* Sc2Pd3Ag (P4mm), -2% biaxial strain in the (001) plane: DFT (PBEsol) density of states within about 0.2 eV of the Fermi energy 0.608 states/eV per atom, E(ε) − E(0) 6.526 meV per atom, direction-averaged in-plane stress σ_ip (positive for tension) -3.029 GPa
* hexagonal Al4SiC4: hybrid DFT (HSE06) m_e* 0.32 m_e
* Sr3Ga2O6 (I4/mmm): vdW-DF directionally averaged hole effective mass (harmonic mean) 1.201 m_e
* cubic Hf3N4 (I-43d), +1.5% biaxial strain in the (110) plane: DD-r2SCANH+SOC calculated E_g^dir 1.828 eV; vs observed: unstrained Hf3N4 (cubic (c-Hf3N4), I-43d): band gap 1.8 eV
* hexagonal Ti3GeN2 (P63/mmc), -2.25% biaxial strain in the (11-20) plane, other dimensions held: MS0 calculated band gap E_g 0.00 eV
* rhombohedral COS (R3m): vdW-DF3-opt1 calculated band gap E_g 4.41 eV
* CaRuSi3 (Cmmm): DFT (r2SCAN) density ρ 4.122 g/cc, mean nearest-neighbor separation 2.489 Å, lattice parameter a 3.927 Å, lattice parameter b 21.99 Å, unit cell dimension c 4.207 Å, average Ru-site bond length (5 nearest neighbors) 2.368 Å
* orthorhombic LaSeO (Cmce), on the lattice of LaSO: evGW0@PBEsol calculated band gap E_g 1.61 eV
* monoclinic magnesium lead zinc sulfide Mg2PbZnS4 (Pm): DFT (r2SCAN) formation energy -1.10 eV per atom
* rhombohedral intermetallic Hf3Co8Cu (R3m): MACE-MPA-0 (machine-learned potential) V/N 13.1 Å^3/atom
* orthorhombic AgC2N3 (Pnma), at 4 GPa: M06-HF calculated band gap E_g 10.27 eV
* rhombohedral LaYScAlO6 (R3), -0.5% uniaxial strain along [11-20]: DFT (r2SCAN) (remark: doubtful) m_e* 3.49 m_e
* orthorhombic Hf5C4P (Immm): r2SCAN+D3(BJ)-ATM density of states within about 0.2 eV of the Fermi energy 0.145 states/eV per atom
* orthorhombic zirconium sulfide ZrS3 (Cmcm), at 4.5 GPa: GFN1-xTB (tight binding) (remark: doubtful: it relaxed to a cell whose proportions differ from the given one's by over 8%) V/N 17.8 Å^3/atom
* tetragonal vanadium arsenide VAs (I41md): DFT (r2SCAN) V/N 15.0 Å^3/atom
* BaScCuSe3 (Cmcm): mTASK calculated band gap E_g 1.59 eV
* trigonal SiC (P3m1), -2% biaxial strain in the (11-20) plane: hybrid DFT (HSE06) m_e* 0.35 m_e; vs observed: unstrained SiC (α, wurtzite, P63mc): electron mass 0.6 m_e
* rhombohedral intermetallic TaNbCo3Cu (R3m): hybrid DFT (HSE06) (remark: doubtful: a missing or small moment may come from starting with too little spin, or none) formation energy 0.35 eV per atom
* LaTlS2 (Imma): DFT (r2SCAN) formation energy -1.65 eV per atom
* triclinic C8H5ClN4 (P-1): CHGNet 0.3.0+D3(BJ) (machine-learned potential) (remark: doubtful: it relaxed to a cell whose proportions differ from the given one's by over 8%) V/N 11.1 Å^3/atom; vs observed: volume 11.48 Å³/atom (187 K, diffraction)
* cubic intermetallic PdAuSn (F-43m), on the lattice of AgAuSn: DFT (r2SCAN) density of states within about 0.2 eV of the Fermi energy 0.488 states/eV per atom, mean carrier speed at the Fermi energy 8.964 10⁵ m/s
* monoclinic vanadium selenide V2Se5 (P21/m): BEEF-vdW magnetic moment 0.18 μB per atom
* alpha-Sb2Te3, +3.38% shear strain between [1-100] and [0001]: HSE06+D3 calculated E_g^dir 0.366 eV, E(ε) − E(0) 2.164 meV per atom, tangential stress 0.578 GPa
* orthorhombic intermetallic Rh2Sn3Pb (Fmm2): DFT (PBEsol) V/N 19.9 Å^3/atom
* CoAu2SnIn (P3m1), spins ferromagnetic: DFT (PBEsol) formation energy -0.03 eV per atom
* rhombohedral Sn5SSe3Te (R3m), at 3 GPa: DFT (r2SCAN) calculated band gap E_g 0.00 eV
* monoclinic ordered In0.5Al0.5O (Cm): MACE-MPA-0 (machine-learned potential) formation energy -2.14 eV per atom
* orthorhombic intermetallic Pd6AuCu2Sn3 (Pmmm), -2.25% biaxial strain in the (010) plane: optB88-vdW density of states within about 0.4 eV of the Fermi energy 0.455 states/eV per atom
* high-pressure orthorhombic FeP4: DFT (PBEsol) calculated band gap E_g 0.82 eV; vs observed: FeP4 (monoclinic, P21/c): band gap 0.32 eV (300 K, thermal gap, twice the resistivity activation energy, resistivity vs temperature)
* Ta2WMoSe8 (P-6m2): rev-vdW-DF2 formation energy -0.70 eV per atom
* tetragonal intermetallic Fe3Ir (P4/mmm): PBEsol+SOC calculated band gap E_g 0.00 eV
* ZrCr2MnO8 (Cm): DFT (PBEsol) V/N 11.7 Å^3/atom